DFT results

Formula  Symmetry  System  Theory  Result  measured
Zr3TiN4  P4/mmm  Hf substituting for Zr (site 1 of 2), under +0.75% of biaxial strain in the (001) plane, 1 in 12  PBE  cell length a 3.228 angstrom; length of lattice vector c 9.008 angstrom; average nearest-neighbor distance at the 6-coordinate dopant site 2.263 angstrom; atomic volume change ΔΩ/Ω0 -0.065 %  -
ZnHgTe2  P63mc  -  r²SCAN  cell length a 4.475 angstrom; length of lattice vector c 14.72 angstrom  -
monoclinic NbAlO4  C2/m  -  PBE  cell length a 12.25 angstrom; unit-cell edge length b 3.793 angstrom; length of lattice vector c 6.537 angstrom; ρ_calc 4.222 g/cm^3; average distance from each atom to its closest neighbor 1.874 angstrom; β (conventional cell) 107.8 degrees  a = 12.156, b = 3.735, c = 6.489 Å (X-ray powder diffraction, on the paper's own axes)
RuGe  Pm-3m  -  r²SCAN  cell length a 3.012 angstrom; ρ_calc 10.55 g/cm^3; average distance from each atom to its closest neighbor 2.609 angstrom; min. internuclear distance 2.609 angstrom  -
Ta2NbCN2  P3m1  -  PBE  cell length a 2.985 angstrom; length of lattice vector c 8.639 angstrom; ρ_calc 12.32 g/cm^3; average distance from each atom to its closest neighbor 2.229 angstrom; average nearest-neighbor distance around Nb (CN = 6) 2.256 angstrom  -
Al2Si2O7  -  (001) surface slab, ~9 Å thick, indexed on the ordered crystal's axes  PBEsol  cell length a 5.173 angstrom; unit-cell edge length b 5.173 angstrom; average distance from each atom to its closest neighbor 1.643 angstrom; distance between the outermost atomic planes 7.205 angstrom  -
Zn2SeTe  P3m1  -  r²SCAN  cell length a 4.162 angstrom; length of lattice vector c 6.835 angstrom; ρ_calc 5.463 g/cm^3; average distance from each atom to its closest neighbor 2.505 angstrom; min. internuclear distance 2.453 angstrom  -
Ge5Si3  P3m1  Sb_Ge center (site 4 of 10), 10% Sb-doped  PBEsol  cell length a 3.985 angstrom; length of lattice vector c 26.18 angstrom; average nearest-neighbor distance at the 4-coordinate dopant site 2.612 angstrom; atomic volume change ΔΩ/Ω0 3.396 %  -
KNa2Cl3  Immm  -  PBEsol  cell length a 4.084 angstrom; unit-cell edge length b 5.917 angstrom; length of lattice vector c 12.37 angstrom; ρ_calc 2.127 g/cm^3; average distance from each atom to its closest neighbor 2.821 angstrom; min. internuclear distance 2.767 angstrom  -
Ca3Rh4Sn13  Pm-3n  Pb substituting for Sn (12-fold site), 1 in 26  r²SCAN  cell length a 9.762 angstrom; average nearest-neighbor distance at the 12-coordinate dopant site 3.396 angstrom; atomic volume change ΔΩ/Ω0 0.143 %  -
AuSb2  Pa-3  -  PBE  cell length a 6.781 angstrom; ρ_calc 9.382 g/cm^3; average distance from each atom to its closest neighbor 2.813 angstrom; min. internuclear distance 2.813 angstrom  a = 6.65 Å (C2 (pyrite type), diffraction), density 9.98 g/cm³ (aurostibite, pyrite type, synthetic material)
TiHfO4  P21  -  PBEsol  cell length a 4.935 angstrom; unit-cell edge length b 5.026 angstrom; length of lattice vector c 5.106 angstrom; ρ_calc 7.721 g/cm^3; average distance from each atom to its closest neighbor 1.985 angstrom; β (conventional cell) 99.58 degrees  TiHfO4 (Pbcn): density 7.21 g/cm³
BaN2  C2/c  -  r²SCAN  cell length a 7.135 angstrom; unit-cell edge length b 4.405 angstrom; length of lattice vector c 7.275 angstrom; β (conventional cell) 104.8 degrees  a = 7.161, b = 4.378, c = 7.219 Å (298 K, powder X-ray diffraction, on the paper's own axes)
MoWSe4  P-6m2  Sb_W center, 1 out of 4  rev-vdW-DF2  cell length a 3.397 angstrom; length of lattice vector c 12.87 angstrom; average nearest-neighbor distance at the 6-coordinate dopant site 2.697 angstrom; atomic volume change ΔΩ/Ω0 4.155 %  -
Al4CuNi  P3m1  -  r²SCAN  cell length a 2.763 angstrom; length of lattice vector c 12.51 angstrom  -
Ge3Si3N8  P-6  -  PBE  cell length a 7.916 angstrom; length of lattice vector c 3.026 angstrom  -
PtVSi  F-43m  Al_Si center, 25% Al-doped  PBEsol  cell length a 5.773 angstrom; average nearest-neighbor distance at the 4-coordinate dopant site 2.534 angstrom; atomic volume change ΔΩ/Ω0 0.714 %  -
Al3In2As2Sb3  Cm  -  r²SCAN  cell length a 14.28 angstrom; unit-cell edge length b 4.330 angstrom; length of lattice vector c 10.64 angstrom  -
Au3CsO2  P-3m1  -  PBEsol  cell length a 5.906 angstrom; length of lattice vector c 5.025 angstrom  -
2H-WSe2  P63/mmc  Fe_W center, doped with 25% iron and biaxially strained by +4.5% in the (0001) plane  rev-vdW-DF2  cell length a 3.428 angstrom; length of lattice vector c 12.58 angstrom; average nearest-neighbor distance at the 6-coordinate dopant site 2.434 angstrom; atomic volume change ΔΩ/Ω0 -2.287 %  -
La4O4TeSe  P2/m  -  PBEsol  cell length a 7.301 angstrom; unit-cell edge length b 4.071 angstrom; length of lattice vector c 7.065 angstrom; ρ_calc 6.533 g/cm^3; average distance from each atom to its closest neighbor 2.538 angstrom; average nearest-neighbor distance around Te (CN = 6) 3.214 angstrom  -
TaCu2LaBa2O8  P4/mmm  -  PBEsol  cell length a 3.954 angstrom; length of lattice vector c 11.92 angstrom  a = 3.967, c = 12.052 Å (diffraction)
Al4GaAs5  Cm  Pb_Al center (site 4 of 4), 1 out of 20  PBEsol  cell length a 13.37 angstrom; unit-cell edge length b 4.035 angstrom; length of lattice vector c 9.877 angstrom; average nearest-neighbor distance at the 4-coordinate dopant site 2.742 angstrom; atomic volume change ΔΩ/Ω0 1.714 %  -
WHfCGe  R3m  O_C center, 1 out of 7  r²SCAN  cell length a 3.229 angstrom; length of lattice vector c 19.65 angstrom; average nearest-neighbor distance at the 6-coordinate dopant site 2.374 angstrom; atomic volume change ΔΩ/Ω0 1.311 %  -
TaWS4  P-6m2  Sb substituting for S (next to 3 W), 6.25% Sb  r²SCAN+D3(BJ)  cell length a 3.263 angstrom; length of lattice vector c 12.43 angstrom; average nearest-neighbor distance at the 3-coordinate dopant site 2.771 angstrom; atomic volume change ΔΩ/Ω0 2.217 %  -
epsilon-InSe  -  -  PBE+D3(BJ)  cell length a 4.032 angstrom; length of lattice vector c 16.58 angstrom; ρ_calc 5.513 g/cm^3; average distance from each atom to its closest neighbor 2.659 angstrom; average spacing between neighboring layers 8.291 angstrom  a = 4.005, c = 16.64 Å (X-ray diffraction); InSe (phase not stated): density 5560 kg/m³
ZrPtSi  Pnma  Ti substituting for Zr, 12.5% Ti  PBE  cell length a 6.622 angstrom; unit-cell edge length b 3.913 angstrom; length of lattice vector c 7.579 angstrom; average nearest-neighbor distance at the 15-coordinate dopant site 3.038 angstrom; atomic volume change ΔΩ/Ω0 -1.095 %  -
W2NbCN2  C2  -  PBEsol  cell length a 6.354 angstrom; unit-cell edge length b 5.019 angstrom; length of lattice vector c 4.063 angstrom; ρ_calc 13.43 g/cm^3; average distance from each atom to its closest neighbor 2.183 angstrom; β (conventional cell) 107.3 degrees  -
Mg3Cd3SeTe5  P3m1  -  PBE  cell length a 4.577 angstrom; length of lattice vector c 22.41 angstrom  -
Nb2TaTiN4  P3m1  -  r²SCAN  cell length a 2.957 angstrom; length of lattice vector c 10.94 angstrom  -
Cu2Al3  P-3m1  -  PBE  cell length a 4.144 angstrom; length of lattice vector c 5.045 angstrom  a = 4.106, c = 5.094 Å (powder)
CrMoB2  I41md  -  PBE  cell length a 3.030 angstrom; length of lattice vector c 16.44 angstrom; ρ_calc 7.462 g/cm^3; average distance from each atom to its closest neighbor 2.031 angstrom; min. internuclear distance 1.818 angstrom  -